Computed values

DFT-PBEsol predicts that Cu2CdTiS4 (I-42m) (-2.25% biaxial strain in the (110) plane) has a cell volume per atom of 19.1 A^3/atom.
PBE+D4 predicts that beta-GaSe (P63/mmc) has a cell volume per atom of 24.2 A^3/atom. Experimentally, it has a volume of 24.24 Å³/atom (diffraction).
DFT-PBEsol predicts that Pb2ZrTaO6 (P4/mmm) (-1.5% biaxial strain in the (001) plane) has a cell volume per atom of 13.4 A^3/atom.
DFT-PBE predicts that ZrSiC2 (Cm, No. 8) (-2% uniaxial strain along [001]) has a cell volume per atom of 12.1 A^3/atom.
MACE-MPA-0+D3(BJ) (machine-learned potential) predicts that β-Ge3N4 (P63/m, No. 176) (+3% biaxial strain in the (0001) plane) has a cell volume per atom of 13.0 A^3/atom.
MACE-MPA-0 (machine-learned potential) predicts that Li2CoMn3O8 (R-3m, No. 166) has a cell volume per atom of 10.2 A^3/atom.
PBEsol+D3(BJ) gives B2 CsI (at 1.5 GPa) a cell volume per atom of 39.5 A^3/atom. In the lab, CsI (Pm-3m) at ambient pressure shows a volume of 47.62 Å³/atom (diffraction).
DFT-PBE gives CoNiCu2 (P3m1, No. 156) (-3% biaxial strain in the (0001) plane) a cell volume per atom of 11.0 A^3/atom.
PET-MAD-S 1.6 (machine-learned potential) gives Ba2ZrTiO6 (Fm-3m, No. 225) a cell volume per atom of 13.7 A^3/atom.
DFT-PBEsol predicts that WTa2 (Fmmm, No. 69) has a cell volume per atom of 16.9 A^3/atom.
PET-MAD-S 1.6 (machine-learned potential) predicts that RuRhAl2 (P2/m, No. 10) has a cell volume per atom of 13.3 A^3/atom.
DFT-PBE gives Hf2Ti3CN4 (R3m) a cell volume per atom of 10.6 A^3/atom.
DFT-PBEsol predicts that MgSn2ZnO4 (P3m1, No. 156) has a cell volume per atom of 15.1 A^3/atom.
PET-OMAD-S (machine-learned potential) gives Mo (+2.4% biaxial strain in the (001) plane) a cell volume per atom of 15.8 A^3/atom. Experimentally, unstrained Mo (Im-3m) has a volume of 15.59 Å³/atom (diffraction).
WC gives CoWP (Pnma, No. 62) (-1.5% biaxial strain in the (001) plane) a cell volume per atom of 11.8 A^3/atom.
DFT-PBE gives Pb2ZrTiO6 (I4mm) (-1% uniaxial strain along [100]) a cell volume per atom of 14.2 A^3/atom.
PET-OMat-S (machine-learned potential) gives BeF2 (Fm-3m) a cell volume per atom of 8.0 A^3/atom. In the lab, BeF2 (P6222) shows a volume of 12.43 Å³/atom (diffraction).
PET-OMat-S (machine-learned potential) predicts that SnGe2Si3N8 (C2, No. 5) (-1.6% biaxial strain in the (001) plane) has a cell volume per atom of 11.0 A^3/atom.
PET-OMat-S (machine-learned potential) gives CoAl2 (Fddd, No. 70) a cell volume per atom of 14.0 A^3/atom.
DFT-PBEsol predicts that MnFeOS (R3m, No. 160) has a cell volume per atom of 11.7 A^3/atom.
WC gives CoCu (P-6m2, No. 187) a cell volume per atom of 10.9 A^3/atom.
DFT (r2SCAN) predicts that SrHfS3 (P4mm, No. 99) has a cell volume per atom of 24.6 A^3/atom.
DFT-PBE gives Ti4CrC5 (R-3m, No. 166) (-0.5% biaxial strain in the (0001) plane) a cell volume per atom of 9.7 A^3/atom.
DFT-PBEsol predicts that AlTaO4 (Cmmm, No. 65) (-1% biaxial strain in the (100) plane) has a cell volume per atom of 10.2 A^3/atom. Experiment gives unstrained AlTaO4 (C2/m) a volume of 11.73 Å³/atom (diffraction).
DFT-PBE gives rock-salt LaAs (Fm-3m) (-1.2% biaxial strain in the (001) plane) a cell volume per atom of 29.1 A^3/atom. As measured, unstrained LaAs (Fm-3m) has a volume of 28.72 Å³/atom (diffraction).
PET-OMAD-S (machine-learned potential) gives Sr2HfNbO6 (P4/mmm) (+0.75% uniaxial strain along [110]) a cell volume per atom of 13.4 A^3/atom.
DFT-PBEsol gives MgNiO2 (R-3m, No. 166) (-1.2% biaxial strain in the (0001) plane) a cell volume per atom of 8.9 A^3/atom.
MS2 gives LiPdGa2 (Fm-3m) (at 15 GPa) a cell volume per atom of 12.6 A^3/atom. Measurements on LiPdGa2 (Fm-3m) at ambient pressure find a volume of 13.87 Å³/atom (diffraction).
PET-MAD-S 1.6+D3(BJ) (machine-learned potential) predicts that t-Te (-0.75% biaxial strain in the (11-20) plane) has a cell volume per atom of 34.6 A^3/atom. Experiment gives unstrained Te (P3221) a volume of 33.77 Å³/atom (diffraction).
DFT (LDA) gives CoNi3Si2 (Pmc21) a cell volume per atom of 10.3 A^3/atom.
Stillinger-Weber (force field) gives CdHg5S3Te3 (P3m1) a cell volume per atom of 29.1 A^3/atom.
DFT (r2SCAN) gives PtPdGeSi (Pm) (+2.4% uniaxial strain along [100]) a cell volume per atom of 15.8 A^3/atom.